DFT results

crystal & space group & system & theory & remark & result & measured \\
\hline
h-Al$_{2}$Ti & - & - & DFT (PBEsol) & without LO-TO splitting & highest zone-center phonon frequency 357 cm⁻¹ & - \\
FeSi-type ruthenium monosilicide & - & +1% [110] uniaxial strain & PET-MAD-S 1.6 (machine-learned potential) & - & volume 13 Å³ per atom & - \\
TiAg$_{3}$LiS$_{4}$ & P$\bar{4}$3m & - & PBEsol+U & - & mean electron effective mass 0.88 electron masses & - \\
In$_{6}$Au$_{2}$AgNi$_{3}$ & R$\bar{3}$ & - & HSE06 hybrid DFT & - & density of states within about 0.4 eV of the Fermi level 0.366 states/eV per atom; highest zone-centre vibration of the computed cell 219.0 cm⁻¹; energy of mixing from NiAuIn2 and NiAgIn2 in the P-3m1 structure 2.062 meV/atom & - \\
Si$_{10}$GeC & Cm & - & DFT (PBEsol) & - & formation energy 0.1 eV per atom & - \\
Al$_{5}$C$_{3}$N & P6$_{3}$mc & +1.5% isotropic strain within the (10$\bar{1}$0) plane & r2SCAN+D3(BJ)-ATM & - & computed smallest direct gap 1.940 eV & - \\
FeAg2Cu & P4/mmm & - & DFT-LDA & - & net magnetic moment 0.7 μB per atom & - \\
Al2Ti4O11 & P-1 & - & rVV10 & - & bulk modulus 43 GPa & - \\
Hg$_{3}$SSe$_{2}$ & I$\bar{4}$m2 & lattice parameters set to Cd$_{3}$SSe$_{2}$ values & LAK & - & computed band gap 0.0 eV & - \\
Bi$_{2}$SrO$_{6}$ & P$\bar{3}$1m & - & MACE-MPA-0 (machine-learned potential) & - & formation energy -1.5 eV per atom & - \\
zinc-blende AlP & F-43m & +1.5% shear strain between [110] and [001] & DFT (PBEsol) & - & energy relative to the unstrained cell 0.858 meV/atom; shear stress 0.895 GPa & - \\
Ta2Se & P4/nmm & +1% biaxial strain in the (001) plane & HSE06+D3(BJ) & - & computed band gap 0.0 eV & unstrained Ta2Se (P4/nmm): band gap 0 eV (a metal, no gap) \\